First-principles data

Compound	Space group	System	Method	Result	expt.
GeAs4S7	P-3m1, no. 164	same cell size and shape as GeSb4S7	TASK	theoretical VBM–CBM gap 0.40 eV	-
Cd7Se6Te	C2/m, no. 12	-	r2SCAN meta-GGA	calculated density 6.899 g/cm3; mean nearest-neighbour distance 2.805 Å; unit-cell edge length a 17.76 Å; b 4.058 Å; unit cell dimension c 9.999 Å; angle β between the conventional lattice vectors a and c 112.0 degrees	-
intermetallic HfTiV2Pd12	I4/mmm, no. 139	-	DFT (PBEsol)	density of states within about 0.4 eV of the Fermi energy 0.689 states/eV per atom; largest atomic spin magnetic moment 1.380 Bohr magnetons	-
wolframite-type NiMoO4	-	-	mTASK	largest atomic spin magnetic moment 1.714 Bohr magnetons	NiMoO4 (C2/m): ordered moment 1.45 μB (for Ni, 1.5 K, neutron powder diffraction)
Cs2NiIClBr2	Pm, no. 6	-	DFT (PBEsol)	wavenumber of the lowest-lying optical phonon at the Brillouin zone centre (negative if imaginary) 46.04 cm^-1	-
Hf5TaNbC3 (hafnium tantalum niobium carbide)	P3m1, no. 156	-	MACE-MPA-0 (machine-learned potential)	wavenumber of the lowest-lying optical phonon at the Brillouin zone centre (negative if imaginary) -56.18 cm^-1	-
SbGaBr6	R-3, no. 148	-	r2SCAN meta-GGA	calculated density 4.729 g/cm3; mean nearest-neighbour distance 2.593 Å; unit-cell edge length a 6.683 Å; unit cell dimension c 18.27 Å; average first-shell bond length around the Br site 2.559 Å	-
intermetallic ScPt2Ni	I4/mmm, no. 139	-	HSE06 hybrid DFT	net spin moment 0.30 μ_B/atom	-